DFT-r2SCAN predicts that NaMn8O13 (space group R-3) has a net spin moment of 1.41 Bohr magnetons per atom.
rigid-ion Morse (force field) predicts that Ca2CuFeO4 (space group P4/mmm) (remark: doubtful: it relaxed to a cell whose proportions differ from the given one's by over 8%) has an elastic tensor component C44 of 27.08 GPa.
DFT-PBE predicts that baddeleyite-type TaNO (-1.2% uniaxial strain along [001]) has a cell parameter a of 5.014 angstrom, a lattice constant b of 5.079 angstrom, a length of lattice vector c of 5.159 angstrom, a ρ_calc of 10.82 g/cm³, an average nearest-neighbor distance of 2.036 angstrom and a minimum distance from N to its nearest neighbors of 2.062 angstrom. When TaNO (baddeleyite (monoclinic), P21/c) is measured, a = 4.967, b = 5.035, c = 5.183 Å (300 K, powder XRD, on the paper's own axes).
DFT-PBE gives YGaN2 (space group P3m1) a hole effective mass (harmonic mean over directions) of 3.579 mₑ.
SevenNet-0 (machine-learned potential) gives Pb2SnTiO6 (space group Amm2) a lowest q = 0 optical phonon frequency ν_opt (minus sign if imaginary) of 29.69 1/cm.
DFT-PBEsol gives BiSbTe3 (space group Pnma) a computed band gap of 0.26 eV.
DFT-PBEsol predicts that ZnS (space group F-43m) (at 12 GPa) has a ρ_calc of 4.728 g/cm³, an average nearest-neighbor distance of 2.232 angstrom and a d_min(Zn–any atom) of 2.232 angstrom. As measured, ZnS (sphalerite, F-43m) at ambient pressure has a density of 4.09 g/cm³.
DFT-PBEsol gives delta-WN (space group P-6m2) (+0.8% biaxial strain in the (0001) plane) a lattice strain Δd/d0 of the (0001) planes of -0.651 %.
PET-MAD-S 1.6+D3(BJ) (machine-learned potential) predicts that Li2CuSb (space group F-43m) (+2% biaxial strain in the (001) plane) has a mean atomic volume of 15.2 Å^3/atom.
DFT (LDA) predicts that SnGe (space group P63mc) (-1.2% uniaxial strain along [0001]) (remark: without LO-TO splitting) has an ω_max(Γ) of 243 1/cm.
DFT-PBEsol predicts that RuCo5 (space group C2/m) has a computed band gap of 0.00 eV.
SevenNet-l3i5 (machine-learned potential) predicts that Zr3VN4 (space group Pm-3m) (+1% biaxial strain in the (001) plane, other dimensions held) has an elastic strain energy of 4.506 meV/atom and a half-trace of the in-plane stress tensor (compression negative) of 5.991 GPa.
DFT-PBEsol predicts that MnZnTe2 (space group R3m) (remark: not the ground state) has a formation enthalpy of -0.13 eV atom⁻¹.
DFT (LDA) gives SiGe (space group P3m1) a mean atomic volume of 20.9 Å^3/atom.
PET-MAD-S 1.6 (machine-learned potential) predicts that InTe3 (space group R3m) has a mean atomic volume of 31.8 Å^3/atom.
DFT-PBEsol gives a sheet of MoReSe4 (+0.75% biaxial strain in its plane) an average nearest-neighbor distance of 2.506 angstrom, a vertical distance between the top and bottom atoms of 3.560 angstrom, a minimum distance from Se to its nearest neighbors of 2.487 angstrom and a maximum first-shell Se–neighbour separation r_max of 2.583 angstrom.
GLLB-SC gives GeSiN2O (space group Cm) an electron effective mass m* of 0.46 mₑ.
DFT (LDA) predicts that K3ScCl6 (space group Fm-3m) (remark: doubtful) has an electron effective mass m* of 2.25 mₑ.
DFT-PBEsol predicts that YTaO4 (space group P21) has a hole effective mass (harmonic mean over directions) of 1.848 mₑ, a Voigt–Reuss–Hill shear modulus of 87.03 GPa, an isotropic Young's modulus in the Voigt–Reuss–Hill (VRH) scheme of 222.3 GPa, a νH of 0.277 and a longitudinal acoustic velocity (polycrystalline average) of 5.984 km s⁻¹. When YTaO4 (P2/c) is measured, the Young's modulus is 182 GPa (film, nanoindentation).
DFT-PBE gives AuCoIn (space group P63/mmc) a net spin moment of 0.25 Bohr magnetons per atom.
PBE+D3(BJ) gives WReS2Se2 (space group P3m1) a density of electronic states g(E) within roughly 0.2 eV on either side of the Fermi level of 0.487 states/eV per atom.
MACE-MPA-0 (machine-learned potential) predicts that Zr2Ti3N5 (space group C2/m) has a Voigt–Reuss–Hill shear modulus of 126.5 GPa, an isotropic Young's modulus in the Voigt–Reuss–Hill (VRH) scheme of 322.3 GPa, a νH of 0.275, a longitudinal acoustic velocity (polycrystalline average) of 8.153 km s⁻¹, a speed of sound (shear waves, polycrystal) of 4.545 km s⁻¹ and a Debye temperature (elastic) of 682.8 K.
DFT-PBEsol predicts that Sr2TiPbO6 (space group Fm-3m) has a ρ_calc of 6.541 g/cm³, an average nearest-neighbor distance of 2.142 angstrom, a cell parameter a of 8.115 angstrom and a Pb-site bond length averaged over the 6 nearest neighbours of 2.121 angstrom.
HSEsol predicts that ScPbPBr2 (space group P-6m2) has a computed band gap of 1.63 eV.
DFT-PBE gives HfO2 (space group Pca21) (+2% biaxial strain in the (001) plane) a hole effective mass (harmonic mean over directions) of 1.971 mₑ, an elastic strain energy of 10.64 meV/atom and a half-trace of the in-plane stress tensor (compression negative) of 7.345 GPa.
DFT-r2SCAN predicts that 10H-SiC (space group P3m1) (+1% uniaxial strain along [1-100]) has an elastic strain energy of 1.571 meV/atom and a uniaxial stress (+ tensile, − compressive) of 4.941 GPa.
rVV10 predicts that PbZrCl6 (space group Pmma) has a mean atomic volume of 27.8 Å^3/atom.
DFT-PBEsol predicts that Ti4Ta4CN7 (space group Amm2) has a mean atomic volume of 10.0 Å^3/atom.
r²SCAN+rVV10 predicts that Sr2SnTiO6 (space group I4/m) has a computed band gap of 3.56 eV.
DFT-PBE gives Rb3InO2 (space group R-3c) a mean atomic volume of 33.5 Å^3/atom.
PBE+D3(BJ) gives GePtS2Se2 (space group P3m1) (+3% biaxial strain in the (0001) plane, other dimensions held) an average nearest-neighbor distance of 2.502 angstrom, a minimum distance from Ge to its nearest neighbors of 2.514 angstrom and a maximum first-shell Ge–neighbour separation r_max of 2.600 angstrom.
PBEsol0 predicts that InN has a computed Eg^dir of 1.170 eV. Experiment gives it a band gap of 0.7 eV (approximate).